Computed values

r2SCAN meta-GGA gives the (010) face of Ca-Ru-Ga compound CaRu₂Ga₃ [No. 63] a work function φ of 3.89 eV. r2SCAN meta-GGA predicts that the nickel iridium silicide NiIrSi [No. 62] has a volume per atom of 12.2 Å3/atom. HSE06 hybrid DFT predicts that B2 Ge1 Ni1 O6 [No. 148] has a calculated Eg (direct) of 5.86 eV, a volumetric mass density of 4.82 g/cm3 and an energy relative to the most stable decomposition products of 3 meV/atom. r2SCAN meta-GGA predicts that the barium nickel hydride Ba₂NiH₅ [No. 129] has a bulk elastic modulus of 39 GPa. HSE06 hybrid DFT gives the barium bismuth oxide Ba₃Bi₂O₈ [No. 166] a calculated Eg (direct) of 2.93 eV. r2SCAN meta-GGA gives As1 O2 Sc2 [No. 139] a net magnetic moment μ of 0.00 μB per atom. When NiF2 (P42/mnm) is measured, the ordered moment is 2 μB (rutile, for Ni). r2SCAN+U gives rutile NiF₂ a maximum magnetic moment on an individual atom of 1.75 μB, a saturation magnetisation μ_0M_s of 0.00 T and an energy change from FM to the most stable non-FM ordering of -20 meV per magnetic atom. r2SCAN meta-GGA predicts that the Ir-Sn compound Ir₅Sn₇ [No. 107] has a volume per atom of 19.9 Å3/atom. r2SCAN meta-GGA predicts that the Ni-Rh-Ga compound NiRh₆Ga₅ [No. 71] has a net magnetic moment μ of 0.00 μB per atom. Experiment gives CrB (I41/amd) a density of 6.14 g/cm³ (tetragonal). r2SCAN meta-GGA predicts that tetragonal CrB [No. 141] has a volumetric mass density of 6.33 g/cm3, an energy relative to the most stable decomposition products of -60 meV/atom, an atomisation energy per atom of 5.26 eV/atom and a DOS at the Fermi level of 0.47 per eV per atom. r2SCAN meta-GGA predicts that the (201) Ba1 F1 P1 Zn1 surface [No. 129] has an E_surf of 0.66 J/m^2. In experiments on CuCr2O4 (I41/amd), the ordered moment is 2.61 μB (for Cr, the total of its ferrimagnetic and antiferromagnetic components, at 2 K, by neutron diffraction, on a powder) and the net moment is 0.104 μB/atom (at 2 K, by SQUID magnetometry, on a powder). HSE06 hybrid DFT predicts that CuCr2O4 [I41/amd] has a maximum magnetic moment on an individual atom of 2.43 μB, a saturation magnetisation μ_0M_s of 0.00 T and an energy change from FM to the most stable non-FM ordering of -10.7 meV per magnetic atom.